Simulation summary

Stillinger-Weber (force field) run on Hg5ZnS2Te4 [#156], under uniaxial strain of +1% in the [1-100] direction finished: volume = 30 Å³/atom
PBEsol run on strontium chromium fluoride (SrCrF4) [#140], FM ordering finished: volume = 14 Å³/atom; vs measured: SrCrF4 (I4/mcm): volume = 14.64 Å³/atom (diffraction)
PBEsol run on intermetallic Sr2Au3Ag4 [#69], under uniaxial strain of -1.5% in the [001] direction finished: calculated band gap = 0.0 eV
r2SCAN run on barium bismuth scandium oxide (BaBi2Sc2O7) [#155] finished: hole mass (harmonic mean over directions) = 2.850 m_e